Computed values

| compound | space group | system | experiment | method | remark | result |
|---|---|---|---|---|---|---|
| Ti$_3$Fe$_8$Al | P3m1 | - | - | r2SCAN | doubtful | length of lattice vector a 4.815 Å; cell parameter along the c axis 7.821 Å |
| Ti$_3$FeIr$_2$ | P4/mmm | - | - | r2SCAN | - | length of lattice vector a 2.938 Å; cell parameter along the c axis 9.851 Å; density 11.40 g/cm3; mean nearest-neighbour distance 2.618 Å; shortest interatomic distance 2.555 Å |
| Sc$_5$In$_3$N$_8$ | P4mm | - | - | r2SCAN | - | length of lattice vector a 3.221 Å; cell parameter along the c axis 18.31 Å |
| CoNi$_3$Al$_4$ | Pmmm | - | - | r2SCAN | - | length of lattice vector a 2.821 Å; b 4.056 Å; cell parameter along the c axis 8.128 Å |
| BaGeN$_2$ | I-42d | - | - | HSE06 | - | length of lattice vector a 5.782 Å; cell parameter along the c axis 7.484 Å; density 6.319 g/cm3; mean nearest-neighbour distance 2.094 Å; mean separation ⟨d⟩ between germanium and its 4 closest neighbors 1.874 Å |
| ZrV$_2$Ga$_4$ | I4/mmm | - | a = 6.462, c = 5.207 Å | r2SCAN | - | length of lattice vector a 6.434 Å; cell parameter along the c axis 5.158 Å |
| Y$_2$Cu$_2$Ge | C2/m | - | - | r2SCAN | - | length of lattice vector a 4.138 Å; b 13.18 Å; cell parameter along the c axis 3.600 Å; density 6.384 g/cm3; mean nearest-neighbour distance 2.676 Å; mean separation ⟨d⟩ between germanium and its 2 closest neighbors 2.625 Å |
| epsilon-InSe | P-6m2 | Ru substituting for Se (site 1 of 2), 1 in 16 | - | r²SCAN+rVV10 | - | length of lattice vector a 4.015 Å; cell parameter along the c axis 16.13 Å; mean distance between the dopant and its 3 nearest neighbours 2.753 Å; ΔV/V (per-atom volumes) -4.433 % |
| tetragonal perovskite strontium hafnium oxide | - | Ti at the Hf position (Ti$_{\mathrm{Hf}}$), substitution level 1/6 | - | r2SCAN | - | length of lattice vector a 5.705 Å; cell parameter along the c axis 8.220 Å; mean distance between the dopant and its 6 nearest neighbours 1.978 Å; ΔV/V (per-atom volumes) -2.191 % |
| Ag3PSe4 | Pmn21 | Sb substituting for Se (site 1 of 3), 1 in 16 | - | r2SCAN | - | length of lattice vector a 7.862 Å; b 7.440 Å; cell parameter along the c axis 6.704 Å; ⟨d$_{NN}$⟩ at the dopant site 2.537 Å; ΔV/V (per-atom volumes) 0.548 % |
| CaAuBi | Cmc2$_1$ | Ge at the Bi position (Ge$_{\mathrm{Bi}}$), substitution level 1/8 | - | r2SCAN | - | length of lattice vector a 4.750 Å; b 8.240 Å; cell parameter along the c axis 7.865 Å; mean distance between the dopant and its 10 nearest neighbours 3.039 Å; ΔV/V (per-atom volumes) -2.064 % |
| antifluorite dilithium oxide | - | - | a = 4.61 Å (300 K, neutron diffraction) | PBEsol | - | length of lattice vector a 4.580 Å |
| Sc$_6$RuP$_2$ | P-62m | - | - | r2SCAN | - | length of lattice vector a 7.193 Å; cell parameter along the c axis 3.864 Å; density 4.151 g/cm3; mean nearest-neighbour distance 2.754 Å; shortest interatomic distance 2.644 Å |
| In6GaN7 | R-3 | Hg substituting for In, 1 in 12 | - | r2SCAN | - | length of lattice vector a 8.677 Å; cell parameter along the c axis 8.027 Å; mean distance between the dopant and its 6 nearest neighbours 2.432 Å; ΔV/V (per-atom volumes) 1.845 % |
| ilmenite-type CuVO$_3$ | R-3 | Ru at the Cu position (Ru$_{\mathrm{Cu}}$), substitution level 1/8 | - | r2SCAN | - | length of lattice vector a 4.943 Å; cell parameter along the c axis 14.01 Å; mean distance between the dopant and its 6 nearest neighbours 2.048 Å; ΔV/V (per-atom volumes) 0.209 % |
| CoPdO$_3$ | R-3 | - | - | r2SCAN | - | length of lattice vector a 4.958 Å; cell parameter along the c axis 13.88 Å |